DD-r²SCANH with spin-orbit coupling gives Cu2BeSnSe4 in I-4 a calculated band gap of 1.10 eV.
hybrid DFT (HSE06) predicts that HgCu2GeSeS3 in Cm, No. 8 has a calculated band gap of 0.97 eV.
hybrid DFT (HSE06) gives rock-salt barium telluride a calculated band gap of 2.35 eV.
hybrid DFT (HSE06) predicts that In2PbS4 in Pnma, No. 62 has a calculated band gap of 2.16 eV.
DFT (r2SCAN) predicts that Zn2Ni2Ca3P4 in P-3m1, No. 164 has a calculated band gap of 0.00 eV.
r²SCANh predicts that Al2Mg2SrN4 in Cm, No. 8 has a calculated band gap of 3.80 eV.
DD-RSH-CAM predicts that magnesium orthotitanate in C2/m, No. 12 has a calculated band gap of 6.22 eV.
r²SCAN+U+rVV10 predicts that Ba4CaCu2O9C in Amm2, No. 38 has a calculated band gap of 0.97 eV.
G0W0 with spin-orbit coupling gives Zn2SrP2 in P-3m1, No. 164 a calculated band gap of 1.65 eV. Experimentally, it has a band gap of 1.7 eV (powder, diffuse reflectance).
TASK gives InScTe3 in Cmc2_1, No. 36 a calculated band gap of 1.28 eV.
optB86b-vdW predicts that Hf2Se in P63/mmc has a calculated band gap of 0.00 eV.
DFT (r2SCAN) gives Ti11O18 in P1, No. 1 a calculated band gap of 0.00 eV.
hybrid DFT (HSE06) gives titanium(III) metaphosphate in Cc, No. 9 a calculated band gap of 3.10 eV.
hybrid DFT (HSE06) predicts that LaYV2O8 in I-4m2 has a calculated band gap of 4.64 eV.
TASK predicts that Ga2BaB2O7 in Cmcm, No. 63 has a calculated band gap of 6.25 eV.
hybrid DFT (HSE06) gives Al2SbP in I-42d, No. 122 a calculated band gap of 1.81 eV.
hybrid DFT (HSE06) predicts that K8As2Te in Immm has a calculated band gap of 1.12 eV.
DFT (r2SCAN) predicts that OsPrBa2O6 in C2/m, No. 12 (remark: 4f levels left out) has a calculated band gap of 0.86 eV.
hybrid DFT (HSE06) gives NaBe4P3 in R-3m a calculated band gap of 1.35 eV.
DFT (r2SCAN) predicts that Be2Mg in P6/mmm, No. 191 has a calculated band gap of 0.00 eV.
hybrid DFT (HSE06) predicts that MgZn2As2O8 in P2_1/c, No. 14 has a calculated band gap of 4.89 eV.
TASK gives Al3CuSb2Se2 in P-4m2, No. 115 a calculated band gap of 1.59 eV.
DFT (PBEsol) gives Ni3MgB in Pm-3m, No. 221 a calculated band gap of 0.00 eV.
DFT (r2SCAN) predicts that Zr2Zn3O7 in Cmc2_1, No. 36 has a calculated band gap of 3.43 eV.